Computed values

Compound; Space group; Case; expt.; Theory; Result
tetragonal Pd5Fe3; P4/mmm; (110) face, 5.7 Å thick film; -; r2SCAN; E_vac − EF 4.6 eV
BaSrAu3; Amm2; -; -; PET-OMAD-S (machine-learned potential); "shear sound speed (polycrystalline) 1.265 km/s; Debye temperature from elastic constants 139.3 K"
Zr2Nb2C3; R-3m; (11-20) surface, 8.0 Å film; -; PBEsol; E_vac − EF 3.3 eV
tetragonal NbNO; I41md; -; NbNO (P21/c): volume = 10.65 Å³/atom (diffraction); OFR2; V/N 13 Å^3/atom